{"formula": "monoclinic Li5SbO5", "sg": "C2/m, No. 12", "xc": "HSE06", "calculated min. direct gap [eV]": 5.322, "reciprocal of the direction-averaged inverse hole effective mass [m_0]": 1.242}
{"formula": "ZrS3", "sg": "Cmcm", "case": "+1.5% uniaxial strain along [001]", "xc": "GFN1-xTB (tight binding)", "remark": "doubtful: it relaxed to a cell whose proportions differ from the given one's by over 8%", "calculated min. direct gap [eV]": 1.052, "observed": "unstrained ZrS3 (ZrSe3 type, P21/m): smallest direct gap = 2.57 eV (single crystal, E perpendicular to b, optical absorption)"}
{"formula": "rhombohedral La2NiCdO6 (lanthanum nickel cadmium oxide)", "sg": "R-3, No. 148", "case": "constrained to the La2NiZnO6 lattice", "xc": "r2SCAN", "calculated min. direct gap [eV]": 1.838}
{"formula": "rhombohedral intermetallic Rb2KAu3Bi2", "sg": "R-3m, No. 166", "case": "+1.5% shear, axes [0001] and [11-20]", "xc": "MS0", "calculated min. direct gap [eV]": 1.329}
{"formula": "TiSn3SSe7", "sg": "P3m1", "case": "at 4 GPa", "xc": "r²SCAN+rVV10", "remark": "doubtful: the gap is so narrow that the bands may be crossed or inverted", "calculated min. direct gap [eV]": 0.425}
{"formula": "monoclinic ordered Ba0.5Sr0.5Tl2S2", "sg": "P2/m, No. 10", "xc": "revM06", "calculated min. direct gap [eV]": 3.338}
{"formula": "B1 RbF", "case": "-1% axial strain in the [001] direction", "xc": "GW (G0W0@PBE)", "calculated min. direct gap [eV]": 9.193, "observed": "unstrained RbF (NaCl structure, Fm-3m): band gap = 10.3 eV"}
{"formula": "Cs2InBiI6", "sg": "Fm-3m", "case": "-3% biaxial strain in the (111) plane", "xc": "GW (G0W0@r²SCAN)", "calculated min. direct gap [eV]": 1.296}
{"formula": "orthorhombic F", "sg": "Cmce, No. 64", "case": "at 2 GPa", "xc": "HSE06+D3", "calculated min. direct gap [eV]": 6.382}
{"formula": "In3VO4", "sg": "Imm2", "xc": "r²SCANh", "calculated min. direct gap [eV]": 1.701}
{"formula": "trigonal TlNO2", "sg": "P3121, No. 152", "case": "+2.4% (0001) biaxial strain", "xc": "HSE06", "calculated min. direct gap [eV]": 3.390, "E(ε) − E(0) [meV atom⁻¹]": 1.039, "direction-averaged in-plane stress σip (positive for tension) [GPa]": 0.634}
{"formula": "3R-AgInO2", "case": "-2% (11-20) biaxial strain", "xc": "LDA", "calculated min. direct gap [eV]": 1.092, "observed": "unstrained AgInO2 (3-layer polytype, R-3m): smallest direct gap = 3.0 eV (powder, diffuse reflectance)"}
{"formula": "monoclinic ScAgSe2 (scandium silver selenide)", "sg": "C2/m, No. 12", "xc": "evGW@r²SCAN", "calculated min. direct gap [eV]": 2.870}
{"formula": "LiAgCrO4", "sg": "I-4", "case": "on the lattice of LiAgMoO4", "xc": "DD-RSH-CAM", "calculated min. direct gap [eV]": 4.549}
{"formula": "trigonal H2Zn2O3", "sg": "P-3m1, No. 164", "xc": "LDA", "calculated min. direct gap [eV]": 1.516}
{"formula": "monoclinic Rb2Ag2HfTe4 (rubidium silver hafnium telluride)", "sg": "C2/m, No. 12", "case": "-1% (001) biaxial strain", "xc": "ωB97X", "calculated min. direct gap [eV]": 4.809}
{"formula": "YAsO4", "sg": "P21/c", "xc": "TASK", "calculated min. direct gap [eV]": 3.674}
{"formula": "MgAgCl3", "sg": "R-3", "xc": "PBE0", "calculated min. direct gap [eV]": 5.407}
{"formula": "SnGeSc4Te8", "sg": "R3m", "xc": "HSE06", "calculated min. direct gap [eV]": 1.205, "reciprocal of the direction-averaged inverse hole effective mass [m_0]": 0.760}
{"formula": "C7H6P2", "sg": "P21", "xc": "evGW0@PBEsol", "calculated min. direct gap [eV]": 4.466}
{"formula": "orthorhombic LiAgAl2Sn2Se8", "sg": "Imm2, No. 44", "case": "+0.5% axial strain in the [001] direction", "xc": "evGW0@PBEsol", "calculated min. direct gap [eV]": 0.706, "median optical transition energy E_med [eV]": 5.085}
{"formula": "davemaoite (CaSiO3)", "sg": "Pm-3m, No. 221", "case": "-2.25% (001) biaxial strain", "xc": "HSE06", "calculated min. direct gap [eV]": 7.280, "E(ε) − E(0) [meV atom⁻¹]": 13.12, "direction-averaged in-plane stress σip (positive for tension) [GPa]": -10.39}
{"formula": "tetragonal LiZn2GaS4 (lithium zinc gallium sulfide)", "sg": "I-42m, No. 121", "xc": "SCAN+rVV10", "calculated min. direct gap [eV]": 2.977}
{"formula": "orthorhombic AgHgSI", "sg": "Pmma, No. 51", "case": "under biaxial strain of +2.4% in the (001) plane, other dimensions fixed", "xc": "r2SCAN", "calculated min. direct gap [eV]": 1.634}